DFT results

Cr4O [C222] by r2SCAN meta-GGA → calculated density 6.07 g/cc, E_hull (compound itself excluded from the hull) 179 meV/atom, cohesive energy per atom 3.98 eV per atom, Fermi-level density of states 0.07 per eV per atom
Co₉Fe₉Mn₂ [P4/mmm, No. 123] by r2SCAN meta-GGA → calculated density 8.28 g/cc, E_hull (compound itself excluded from the hull) 5 meV/atom, cohesive energy per atom 4.76 eV per atom, Fermi-level density of states 0.20 per eV per atom
cubic iron(III) fluoride [Pm3̄m, No. 221] by r2SCAN+U → calculated density 3.27 g/cc, E_hull (compound itself excluded from the hull) 9 meV/atom; vs lab value: FeF3 (R-3c): density = 3.52 g/cm³ (293 K)
Ba2MgO2Cl2 [I4/mmm] by r2SCAN meta-GGA → calculated electronic band gap 3.8 eV
SrTcO3 [Pm-3m] by r2SCAN meta-GGA → lattice mismatch strain on Ni(001) (best symmetry-preserving match) 12.2 %, minimal coincident interface area (MCIA) with Ni(001) at 2% tolerance 30 Å², ε_misfit for the best simple lattice match to Ni(001) without symmetry breaking 12.2 %, epitaxial strain on Ni(001) (best simple match) 12.2 %
Co₂Ba₂O₅ [P4/mmm, No. 123] by r2SCAN meta-GGA → lattice mismatch strain on Fe(001) (best symmetry-preserving match) 3.3 %, minimal coincident interface area (MCIA) with Fe(001) at 2% tolerance 74 Å², ε_misfit for the best simple lattice match to Fe(001) without symmetry breaking 3.3 %, epitaxial strain on Fe(001) (best simple match) 3.3 %
Li₂HfO₃ (lithium hafnate) [C2/m, No. 12] by HSE06 hybrid DFT → calculated direct gap Eg^dir 6.33 eV
wurtzite lithium bromide by HSE06 hybrid DFT → calculated direct gap Eg^dir 6.15 eV; vs lab value: LiBr (NaCl structure, Fm-3m): band gap = 7.6 eV
VCrO₃ [P2₁/m, No. 11] by r2SCAN+U → cell volume per atom 10 A^3/atom
Ni₂Cu₃La₂O₈ [I4/mmm, No. 139] by r2SCAN meta-GGA → calculated density 6.92 g/cc, E_hull (compound itself excluded from the hull) 103 meV/atom, cohesive energy per atom 5.20 eV per atom, Fermi-level density of states 0.38 per eV per atom
SrBaB₂O₅ [P4/nbm, No. 125] by r2SCAN meta-GGA → calculated density 4.76 g/cc, E_hull (compound itself excluded from the hull) 53 meV/atom, cohesive energy per atom 6.34 eV per atom
CsSrP [P4/nmm] by r2SCAN meta-GGA → E_form -0.9 eV per atom
Cr3O2 [Cccm] by r2SCAN meta-GGA → maximum magnetic moment on an individual atom 2.89 Bohr magnetons, saturation magnetisation μ_0M_s 0.00 T, magnitude of the spin polarization at the Fermi level 0.0 %, energy gain of the FM state over the most stable alternative spin configuration -261 meV per magnetic atom
La2NiO4 [I4/mmm] by r2SCAN+U → calculated direct gap Eg^dir 2.26 eV
KFeS₂ (potassium dithioferrate) [C2/c, No. 15] by r2SCAN meta-GGA → cell volume per atom 25 A^3/atom; vs lab value: volume = 24.80 Å³/atom (diffraction)
CsCl-type OsHf by r2SCAN meta-GGA → magnetic moment per atom 0.0 μB per atom